Calculated properties

RuPdZnPb intermetallic (P4mm, No. 99) (biaxially strained by -0.8% in the (001) plane) was studied in PET-MAD-S 1.6 (machine-learned potential) (remark: without LO-TO splitting), where its highest phonon wavenumber at q = 0 (without LO–TO splitting) equals 189 cm⁻¹. wurtzite indium antimonide (P63mc, No. 186) was studied in PET-MAD-S 1.6+D3(BJ) (machine-learned potential) (remark: without LO-TO splitting), where its highest phonon wavenumber at q = 0 (without LO–TO splitting) equals 179 cm⁻¹. When InSb (zinc blende, F-43m) is measured, the highest zone-centre phonon is 180 cm⁻¹ (Raman spectroscopy). cubic SrTiO3 (Pm-3m) (+2.4% biaxial strain in the (001) plane) was studied in GGA-PBE (remark: without LO-TO splitting), where its highest phonon wavenumber at q = 0 (without LO–TO splitting) equals 507 cm⁻¹. In experiments on unstrained SrTiO3 (cubic perovskite, Pm-3m), the highest zone-centre phonon is 544 cm⁻¹ (single crystal, 300 K, infrared ellipsometry). Within GGA-PBE, ordered Ta0.5Nb0.5P (Imm2, No. 44) (biaxially strained by +2.4% in the (010) plane, cell otherwise fixed) (remark: without LO-TO splitting) is found to have a highest phonon wavenumber at q = 0 (without LO–TO splitting) of 369 cm⁻¹.